DFT results

Calculations on Co2Fe2Lu (I4/mmm) with DFT (PBE) yield a formation energy of -0.09 eV per atom. Calculations on Mn2NiYO6 (Pc) with DFT (r2SCAN) yield a volume of 10.2 Å³ per atom. With DFT (r2SCAN), we obtain for Zr2LiP2N (P-3m1) a calculated band gap of 0.00 eV. Calculations on KYGeS4 (P21) with GW (G₀W₀@r²SCAN) yield a calculated band gap of 4.19 eV. When it is measured, the band gap is 3.15 eV. Calculations on GdLaNa2Te4 (P2/m) with r²SCAN+rVV10 yield a volume of 32.9 Å³ per atom. Calculations on Al2SbAsO6 (R3) with an optimally tuned hybrid (PBE-based) yield a tuned share of exact exchange at short range of 28.7 % and a spread of the Wannier function that it's tuned on of 0.92 Å². Calculations on Tl2HgPt2Cs (Cmmm) with the learned potential PET-MAD, at its own relaxed structure and not DFT's yield a volume, as a learned potential alone relaxes it of 27.18 Å³ per atom, a formation energy, as a learned potential alone relaxes it of -0.172 eV per atom and an energy above rivals, as a learned potential alone relaxes it of 94 meV per atom. With DFT (r2SCAN), we obtain for MgSeO4 (Pnma) a formation energy of -1.56 eV per atom. In experiments on MgSeO4 (phase not stated), the formation enthalpy is -968.51 kJ/mol, or -1.673 eV/atom (298 K). Calculations on BaAl2Se4 (I422) with HSEsol yield a magnetic moment of 0.00 μB per atom. With DFT (r2SCAN), we obtain for MgNaH2 (P4/mmm) a volume of 13.8 Å³ per atom. With DD-r²SCANH with spin-orbit coupling, we obtain for Cu3IrH6 (R-3m) a calculated band gap of 2.01 eV. With r²SCAN+rVV10, we obtain for VCrF6 (R-3) a volume of 11.5 Å³ per atom. Calculations on ScMg2Ni6B2P (R-3m) with DFT (r2SCAN) yield a volume of 11.5 Å³ per atom. Calculations on TlMg5 (R32) with DFT (r2SCAN) yield a density of 3.97 g/cm³, an energy above competing phases of 17 meV/atom, a cohesive energy of 1.79 eV/atom and a states at Fermi level of 0.35 per eV per atom. With r²SCAN+U, we obtain for NiCrVO7 (P1) a formation energy of -1.62 eV per atom. With the RPA on the volume (on PBEsol's orbitals), we obtain for Mg3HgSe4 (P-43m) a volume by the RPA of 26.74 Å³ per atom. Calculations on ordered Cs1.5Na0.5MoO4 (P-3m1) with DFT (r2SCAN) yield a formation energy of -2.27 eV per atom. Measurements on it find a formation enthalpy of -3000 kJ/mol for Cs3Na(MoO4)2 (glaserite type, powder, 298.15 K, solution calorimetry in 2 M HNO3). Calculations on La3Ni2O6 (I4/mmm) (double counting: fixed, kelvin: 600) with PBEsol+DMFT at 600 K with a fixed double counting yield a magnetic ions' share of the states at the poorer edge of the gap by DMFT, taken as 0 if there is no gap or a wide band sets it of 0.0 %. With hybrid DFT (HSE06), we obtain for Cs2TeO4 (Pnma) a calculated least direct gap of 4.92 eV. Calculations on SnPbTl2S4 (P21212) with r²SCAN+rVV10 yield a magnetic moment of 0.00 μB per atom. With GW (G₀W₀@r²SCAN), we obtain for tetragonal AuCsCl3 perovskite (I4/mmm) (start: r²SCAN) a calculated band gap of 1.12 eV. With DFT (r2SCAN), we obtain for CuPmSi (P63/mmc) (remark: 4f moments left out) a magnetic moment of 0.00 μB per atom. Calculations on GaBeBS4 (I-4) with HSEsol yield a calculated band gap of 3.65 eV. With r²SCAN+rVV10, we obtain for SnSrCs2Te4 (I-42m) a density of 4.91 g/cm³, an energy above competing phases of 37 meV/atom and a cohesive energy of 3.26 eV/atom.